{"formula": "zinc-blende ZnSe", "sg": "F-43m", "xc": "MACE-MPA-0+D3(BJ) (machine-learned potential)", "atomic volume [Å^3/atom]": 22.8, "experimental value": "volume = 22.76 Å³/atom (diffraction)"}
{"formula": "CuAu2AsSe4", "sg": "I-42m, no. 121", "xc": "PBEsol", "atomic volume [Å^3/atom]": 23.7}
{"formula": "BaCuBSe3", "sg": "C2/m, no. 12", "case": "at p = 4 GPa", "xc": "HSE06", "atomic volume [Å^3/atom]": 22.5}
{"formula": "Hf2ZrSeTe5", "sg": "P3m1, no. 156", "case": "at p = 4 GPa", "xc": "r2SCAN+D3(BJ)", "atomic volume [Å^3/atom]": 26.8}
{"formula": "IrNiCu4", "sg": "P4/mmm, no. 123", "xc": "SevenNet-l3i5 (machine-learned potential)", "atomic volume [Å^3/atom]": 12.2}
{"formula": "Sn2SeTe", "sg": "Pmmn", "xc": "r2SCAN+SOC", "atomic volume [Å^3/atom]": 29.7}
{"formula": "8H-silicon carbide", "case": "-3% [1-100] uniaxial strain", "xc": "r²SCAN", "atomic volume [Å^3/atom]": 10.1, "experimental value": "unstrained SiC (8-layer polytype, P63mc): volume = 10.34 Å³/atom (diffraction)"}
{"formula": "Gd3PdRh5In3", "sg": "Imm2, no. 44", "xc": "PET-OMat-S (machine-learned potential)", "atomic volume [Å^3/atom]": 18.9}
{"formula": "Pt2AgGa", "sg": "P4/mmm, no. 123", "xc": "HISS+SOC", "atomic volume [Å^3/atom]": 15.3}
{"formula": "AlGa3Se6", "sg": "Cm, no. 8", "xc": "HSE06", "atomic volume [Å^3/atom]": 28.4}
{"formula": "LaIr3Pt2", "sg": "P6/mmm, no. 191", "xc": "PET-OMat-S (machine-learned potential)", "atomic volume [Å^3/atom]": 18.4}
{"formula": "Al5InAs6", "sg": "P-31m, no. 162", "xc": "r²SCAN", "atomic volume [Å^3/atom]": 19.0}